* petzite AuAg3Te2: r2SCAN shifted to the HSE06 gap refractive index at long wavelengths 3.79, electronic permittivity 14.4, refractive index at 589 nm 4.05, onset of direct absorption at 1 per μm 0.76 eV, calculated onset above band gap 0.16 eV, onset of direct absorption at 10 per μm 1.49 eV
* orthorhombic CuErSrS3 (No. 63): r2SCAN shifted to the HSE06 gap refractive index at long wavelengths 2.41, electronic permittivity 5.80, refractive index at 589 nm 2.54, birefringence at long wavelengths 0.075, birefringence at 589 nm 0.085, onset of direct absorption at 1 per μm 2.96 eV
* alpha-BiB3O6: r2SCAN shifted to the HSE06 gap + SOC refractive index at long wavelengths 1.82, electronic permittivity 3.32, refractive index at 589 nm 1.86, birefringence at long wavelengths 0.135, birefringence at 589 nm 0.146, Abbe number 35 [measured: refractive index = 1.7854 (single crystal, middle principal value), electronic permittivity = 3.3 (monoclinic, single crystal, along c, 300 K, polarized IR reflectivity)]
* AcAlTeO6 (P-31c): r2SCAN shifted to the HSE06 gap refractive index at long wavelengths 1.81, electronic permittivity 3.29, refractive index at 589 nm 1.84, birefringence at long wavelengths 0.007, birefringence at 589 nm 0.008, Abbe number 53
* triclinic Nb2YO5N (No. 1): r2SCAN shifted to the HSE06 gap refractive index at long wavelengths 2.32, electronic permittivity 5.38, refractive index at 589 nm 2.41, birefringence at long wavelengths 0.185, birefringence at 589 nm 0.218, Abbe number 21
* FrCuBr2 (P42/m): r2SCAN+rVV10 shifted to the HSE06 gap refractive index at long wavelengths 1.65, electronic permittivity 2.71, refractive index at 589 nm 1.68, birefringence at long wavelengths 0.007, birefringence at 589 nm 0.007, Abbe number 26
* orthorhombic Bi2ZnSr2 (No. 57): r2SCAN shifted to the HSE06 gap + SOC refractive index at long wavelengths 4.01, electronic permittivity 16.1, refractive index at 589 nm 3.98, birefringence at long wavelengths 1.004, birefringence at 589 nm 0.586, onset of direct absorption at 1 per μm 0.28 eV
* monoclinic C10H16ClCuN4S2 (No. 15): r2SCAN+rVV10 shifted to the HSE06 gap refractive index at long wavelengths 1.76, electronic permittivity 3.10, refractive index at 589 nm 1.80, birefringence at long wavelengths 0.142, birefringence at 589 nm 0.171, Abbe number 24
* hexagonal EuO3H3: r2SCAN shifted to the HSE06 gap refractive index at long wavelengths 1.77, electronic permittivity 3.15, refractive index at 589 nm 1.82, birefringence at long wavelengths 0.087, birefringence at 589 nm 0.122, Abbe number 19 [measured: refractive index = 1.735 (at 589 nm)]
* orthorhombic ordered AgBr0.75Cl0.25 (No. 59): r2SCAN+rVV10 shifted to the HSE06 gap refractive index at long wavelengths 2.02, electronic permittivity 4.06, refractive index at 589 nm 2.10, birefringence at long wavelengths 0.033, birefringence at 589 nm 0.032, onset of direct absorption at 1 per μm 2.72 eV
* orthorhombic AgCa2SbS4 (No. 42): r2SCAN shifted to the HSE06 gap refractive index at long wavelengths 2.82, electronic permittivity 7.97, refractive index at 589 nm 3.48, birefringence at long wavelengths 0.243, birefringence at 589 nm 0.414, onset of direct absorption at 1 per μm 1.68 eV
* rhombohedral ordered NaMg0.5Cd0.5Cl3 (No. 146): r2SCAN shifted to the HSE06 gap refractive index at long wavelengths 1.70, electronic permittivity 2.90, refractive index at 589 nm 1.73, birefringence at long wavelengths 0.003, birefringence at 589 nm 0.003, Abbe number 40
* monoclinic VCsP2S7 (No. 5): r2SCAN shifted to the HSE06 gap refractive index at long wavelengths 2.14, electronic permittivity 4.57, refractive index at 589 nm 2.23, birefringence at long wavelengths 0.180, birefringence at 589 nm 0.238, onset of direct absorption at 1 per μm 2.51 eV
* orthorhombic K3RbP2O7 (No. 20): r2SCAN shifted to the HSE06 gap refractive index at long wavelengths 1.52, electronic permittivity 2.32, refractive index at 589 nm 1.53, birefringence at long wavelengths 0.007, birefringence at 589 nm 0.007, Abbe number 76
* monoclinic MgCa3Si2O8 (No. 15): r2SCAN shifted to the HSE06 gap refractive index at long wavelengths 1.71, electronic permittivity 2.93, refractive index at 589 nm 1.73, birefringence at long wavelengths 0.018, birefringence at 589 nm 0.018, Abbe number 62 [measured: MgCa3Si2O8 (merwinite, P21/c): refractive index = 1.711 (at 589 nm), size of the birefringence = 0.01 (at 589 nm)]
* orthorhombic Mn2ZnF6 (No. 58): r2SCAN+U shifted to the HSE06 gap refractive index at long wavelengths 1.48, electronic permittivity 2.19, refractive index at 589 nm 1.49, birefringence at long wavelengths 0.029, birefringence at 589 nm 0.030, Abbe number 70